r2SCAN gives Y4Zr3O12 (P1) (NM calculation) an E_f of -3.84 eV/atom.
r2SCAN+rVV10 gives ScInTe2 (R-3m) an E_f of -0.99 eV/atom.
r2SCAN predicts that CaSiN2 (Cmce) has an E_f of -1.38 eV/atom.
r2SCAN+rVV10 predicts that K2NaInAs2 (Ibam) has an E_f of -0.65 eV/atom.
r2SCAN gives ScTi3N4 (R-3m) an E_f of -2.00 eV/atom.
r2SCAN gives Ba2LuBiO6 (R-3) an E_f of -2.68 eV/atom.
r2SCAN predicts that Ni2HfSb (P63/mmc) has an E_f of -0.54 eV/atom.
When CoGa3 (P42/mnm) is measured, the formation enthalpy is -117.6 kJ/mol (powder, 298 K, direct synthesis calorimetry). r2SCAN predicts that CoGa3 (P42/mnm) has an E_f of -0.19 eV/atom.
In experiments on Mg2FeH6 (Fm-3m), the formation enthalpy is -232 kJ/mol, or -0.267 eV per atom (from the van 't Hoff equation). HSEsol predicts that magnesium iron hexahydride (Fm-3m) has an E_f of -0.36 eV/atom.
r2SCAN+U predicts that LiMoP2O7 (P21) has an E_f of -2.46 eV/atom.
HSE06+D3 predicts that PbZrS3 (Pnma) has an E_f of -1.31 eV/atom.
r2SCAN predicts that PaCF (C2/m) has an E_f of -2.00 eV/atom.
HSE06 gives monoclinic LiYO2 an E_f of -3.03 eV/atom.
r2SCAN gives Cu2BeSnS4 (I-42m) an E_f of -0.61 eV/atom.
r2SCAN predicts that SrAg4Sb2 (R-3m) has an E_f of -0.36 eV/atom.
r2SCAN gives Ta2Mn (I4/mmm) an E_f of -0.07 eV/atom.
PBEsol gives VNiGa (P63/mmc) an E_f of -0.32 eV/atom.
r2SCAN predicts that RuAsSe (P21/c) has an E_f of -0.49 eV/atom.
r2SCAN+U+rVV10 gives CuAs2O6 (C2/m) an E_f of -1.28 eV/atom.
r2SCAN predicts that CaNiGe3 (I4mm) has an E_f of -0.44 eV/atom.
As measured, HgO (Pnma) has a formation enthalpy of -91 kJ/mol, or -0.472 eV/atom (red, 298 K). r2SCAN predicts that orthorhombic mercury(II) oxide has an E_f of -0.40 eV/atom.
r2SCAN predicts that Sc3TiN4 (Cmmm) has an E_f of -2.12 eV/atom.
r2SCAN gives SiC4H8Br4 (P21/m) an E_f of -0.35 eV/atom.
r2SCAN gives potassium arsenite (Cc) an E_f of -1.65 eV/atom.
In experiments on LiMgAlH6 (P321), the formation enthalpy is -186.4 kJ/mol. r2SCAN gives LiMgAlH6 (P63) an E_f of -0.19 eV/atom.
Experimentally, KOH (P21/m) has a formation enthalpy of -425 kJ/mol (298 K). r2SCAN+rVV10 predicts that potassium hydroxide (Cmc21) has an E_f of -1.48 eV/atom.
r2SCAN predicts that Ba2O(OH)2 (C2/m) has an E_f of -2.15 eV/atom.
r2SCAN predicts that LaPdSn2 (Cmcm) has an E_f of -0.85 eV/atom.
r2SCAN+U+rVV10 gives güggenite (Cu2MgO3) an E_f of -1.55 eV/atom.
r2SCAN+rVV10 gives Tl3OCl (P63/mmc) an E_f of -0.86 eV/atom.
r2SCAN predicts that La3Ni2Ge2 (Immm) has an E_f of -0.69 eV/atom.
In the lab, AlH3 (R-3c) shows a formation enthalpy of -0.0295 eV per atom (by calorimetry). r2SCAN gives α-alane an E_f of -0.07 eV/atom.